Calculated properties

1. (C4H4N2)(C2I2) (P-1), (100) facet: r²SCAN+rVV10 surface energy 0.2 J/m2
2. KI (Fm-3m): r²SCAN+rVV10 shear modulus 7 GPa, Young's modulus 18 GPa; vs experiment: shear modulus = 6.21 GPa, Young's modulus = 14 GPa
3. Fe7SnN2 (P4/mmm): DFT (r2SCAN) largest atomic moment 3.13 μB, magnetisation 1.81 T, size of the spin polarisation at Fermi level 71 %
4. Cd2ZnS3 (Imm2): DFT (r2SCAN) shear modulus 22 GPa, Young's modulus 59 GPa
5. AgMg2AlSe4 (Pmn21): r²SCAN+rVV10 shear modulus 17 GPa, Young's modulus 45 GPa
6. SiP (R3m): DFT (r2SCAN) net moment 0.0 μB/atom
7. Ca4ZrN4 (P-1): r²SCAN+rVV10 energy of formation -1.4 eV/atom
8. LiZn2GaSe4(001) surface (I-42m): DFT (r2SCAN) surface energy 0.6 J/m2
9. HfOS (P213): r²SCAN+rVV10 density 8.28 g/cm³, energy above competing phases -19 meV/atom, cohesive energy 7.06 eV/atom
10. CaPdSn3 (I4mm), non-spin-polarized: DFT (r2SCAN) density 6.54 g/cm³, cohesive energy 3.68 eV/atom, states at Fermi level 0.29 per eV per atom
11. Y6Ni2Rh(110) surface (Immm), non-spin-polarized: DFT (r2SCAN) (remark: perhaps lowered by a distortion) surface energy 1.1 J/m2
12. V25O32 (C2): DFT (r2SCAN) shear modulus 76 GPa, Young's modulus 199 GPa
13. TiVO4 (P2/c): r²SCAN+U energy of formation -2.9 eV/atom
14. Y2Mn2O7 (Fd-3m): hybrid DFT (HSE06) net moment 0.5 μB/atom; vs experiment: saturation moment per atom = 0.4818 μB (powder, 5 K, magnetization versus field)
15. ferroelectric LiTaO3 (R3c): DFT (r2SCAN) energy of formation -2.9 eV/atom; vs experiment: formation enthalpy = -1416 kJ/mol (rhombohedral, powder, 298 K, oxide melt solution calorimetry with thermochemical cycle)
16. ThRu2B2 (Fddd): DFT (r2SCAN) net moment 0.0 μB/atom
17. A15 Mo3Si (Pm-3n), (110) surface: DFT (r2SCAN) surface energy 2.8 J/m2
18. Ba(ClO3)2·H2O (C2/c): DFT (r2SCAN) shear modulus 15 GPa, Young's modulus 39 GPa
19. Rh7Pt2 (P-31m): DFT (r2SCAN) density 14.56 g/cm³, energy above competing phases 8 meV/atom, cohesive energy 5.51 eV/atom, states at Fermi level 1.50 per eV per atom
20. Ruddlesden–Popper Sr4V3O10: DFT (r2SCAN) density 5.37 g/cm³, energy above competing phases 0 meV/atom, cohesive energy 5.96 eV/atom
21. Ba2S3 (C2/m): derived from diffusion Monte Carlo on cohesion (with LDA's fixed nodes) and from the RPA on formation and cohesion (on r²SCAN's orbitals) shortfall of the RPA's cohesive energy 0.17 eV per atom
22. Ba2CdRuO6 (Fm-3m), u: 8.1, double counting: following, bands: pbesol, kelvin: 600: PBEsol+DMFT at 600 K with U = 8.1 eV, paramagnetic paramagnet's gap by DMFT 0.0 eV, mass enhancement by DMFT 2.28, electronic heat capacity coefficient γ by DMFT, per formula unit 64.9 mJ/(mol K²), paramagnet's largest lasting local moment along one axis by DMFT 1.51 μB, largest instantaneous local moment along one axis by DMFT 2.148 μB
23. Hf2CoAs (P21/m): DFT (r2SCAN) bulk modulus 148 GPa
24. KAlH4 (P4/mmm): DFT (r2SCAN) mass that the first step gives off as H2 2.16 %
25. Ca2GeO4 (Pnma): G0W0 from r²SCAN, before the exciton calculated band gap by G0W0, before the exciton 6.49 eV
26. NaMnO4 (P21/c): r²SCAN+rVV10 shear modulus 14 GPa, Young's modulus 37 GPa
27. BaYF5 (C2/c): DFT (r2SCAN) density 5.09 g/cm³, energy above competing phases 8 meV/atom, cohesive energy 5.89 eV/atom
28. BaMgF4 (Cmcm): r²SCAN+rVV10 shear modulus 36 GPa, Young's modulus 91 GPa; vs experiment: BaMgF4 (orthorhombic, Cmc21): shear modulus = 33.18 GPa (293 K, Hill average of single-crystal constants, ultrasonic pulse)
29. RbLiMgS2 (I-4m2): a photovoltaic cell's simulation (drift-diffusion, with HSE06's gap and AMSET on r²SCAN's bands) cell efficiency under the laser at 450 nm 0.00 %
30. Mg2AlCr3S8 (R-3m): hybrid DFT (HSE06) calculated least direct gap 3.14 eV
31. TiTa8 (I4/mmm): DFT (r2SCAN) (remark: the magnetic order is undecided) net moment 0.0 μB/atom
32. Cu3TaTe2Se2 (Cmm2): r²SCAN+rVV10 calculated band gap 1.3 eV